* L12 AuCu₃ (Pm3̄m), tungsten dopant on a copper site, 1 out of 24: MS1 density of states within about 0.4 eV of the Fermi level 0.400 states/eV per atom
* intermetallic MgZr₃Sc₃Sn (Pm): PET-OMat-S (machine-learned potential) bulk modulus 73 GPa
* rubidium zinc oxide Rb₂Zn₃O₄ (C2/c), neutral zinc monovacancy (site 1 of 2), 36-atom cell, chemical potentials of the pure elements: HSE06 (remark: doubtful: it includes the strain energy of another functional's geometry) formation energy 5.64 eV
* intermetallic Mg₃Au₂In (Pmc2₁): PBEsol volume 19.3 Å³/atom
* LaO3 (Cmcm): SevenNet-0 (machine-learned potential) volume 13.3 Å³/atom
* marcasite-type NiSe2 (Pnnm): LDA (remark: doubtful: it includes the strain energy of another functional's geometry) formation energy -0.30 eV/atom [measured: NiSe2 (Pa-3): formation enthalpy = -109 kJ/mol (give or take 0.044, at 298 K)]
* corundum-type titanium sesquioxide, manganese dopant on a titanium site, 1 out of 16: HSE06 largest spin moment on one atom 4.478 μB
* intermetallic PtAg (Pmmn), (010) face, film thickness 7.1 Å: LDA density of states within about 0.2 eV of the Fermi level 0.615 states/eV per atom
* SiGe3S4 (C2): EV93 (remark: doubtful) electron effective mass 0.22 m_e
* strontium aluminum niobate (Fm3̄m), scandium dopant on a niobium site, 1 out of 4: r2SCAN net spin moment of the cell 1.997 μB, largest spin moment on one atom 0.170 μB
* Pb₄SnSe₂STe₂ (Amm2): MACE-MPA-0 (machine-learned potential) (remark: doubtful: the cell and its end members may not have kept one structure) energy of mixing from Pb4SnSe3Te2 and Pb4SnS3Te2 in the I4mm structure 1.133 meV/atom
* MgIrRhAl (F-43m), neutral Ir-on-Mg antisite, 32-atom cell: PBEsol density of states within about 0.4 eV of the Fermi level 0.379 states/eV per atom